{"compound": "Zn₅FeZr₆", "space_group": "Immm, no. 71", "method": "GAM", "remark": "doubtful: it includes the strain energy of another functional's geometry", "energy of formation [eV per atom]": -0.1}
{"compound": "CuPt₃Co₃", "space_group": "Cm, no. 8", "method": "PET-OMat-S (machine-learned potential)", "energy of formation [eV per atom]": 0.0}
{"compound": "Ag₆AuCuSc₄", "space_group": "I4mm, no. 107", "method": "DFT (PBEsol)", "energy of formation [eV per atom]": -0.4}
{"compound": "Cu2In2O2SSe", "space_group": "P4mm", "method": "rev-vdW-DF2", "energy of formation [eV per atom]": -0.7}
{"compound": "Co₄FeCr₃", "space_group": "I4/mmm, no. 139", "method": "r2SCAN meta-GGA", "remark": "doubtful: the cell isn't fully relaxed", "energy of formation [eV per atom]": 0.2}
{"compound": "AuRh₆Co", "space_group": "P4/mmm, no. 123", "method": "BEEF-vdW", "remark": "not the ground state; doubtful: it includes the strain energy of another functional's geometry", "energy of formation [eV per atom]": 0.2}
{"compound": "MgGeO₂", "space_group": "I4mm, no. 107", "method": "HSE06+D3(BJ)", "energy of formation [eV per atom]": -1.8}
{"compound": "PbAlAg₂La", "space_group": "I4₁/amd, no. 141", "method": "PET-MAD-S 1.6 (machine-learned potential)", "energy of formation [eV per atom]": -0.4}
{"compound": "ZrTaPt8", "space_group": "Cmmm", "method": "DFT (PBEsol)", "energy of formation [eV per atom]": -0.4}
{"compound": "Al₄GaSb₅", "space_group": "I4̄m2, no. 119", "method": "r2SCAN meta-GGA", "energy of formation [eV per atom]": -0.2}
{"compound": "Al₃FeRu₄", "space_group": "P4/mmm, no. 123", "method": "rev-vdW-DF2", "remark": "doubtful: it includes the strain energy of another functional's geometry", "energy of formation [eV per atom]": -0.5}
{"compound": "GaCo₄Ni₃", "space_group": "P4/mmm, no. 123", "method": "WC", "remark": "doubtful: it includes the strain energy of another functional's geometry", "energy of formation [eV per atom]": -0.1}
{"compound": "NbTa₅C₃", "space_group": "P31m, no. 157", "method": "DFT (PBEsol)", "energy of formation [eV per atom]": -0.6}
{"compound": "PdNa₂I₆", "space_group": "R3̄, no. 148", "method": "rev-vdW-DF2", "energy of formation [eV per atom]": -0.9}
{"compound": "InCu₅F₈", "space_group": "C2/m, no. 12", "method": "r2SCAN meta-GGA", "remark": "doubtful: it relaxed to a cell whose proportions differ from the given one's by over 8%", "energy of formation [eV per atom]": -1.5}
{"compound": "platinum(II) sulfide", "space_group": "P4₂/m, no. 84", "method": "AM05", "remark": "doubtful: it includes the strain energy of another functional's geometry", "energy of formation [eV per atom]": -0.4, "experimental value": "PtS (P42/mmc): formation enthalpy -81 kJ/mol (298 K, thermochemical tables)"}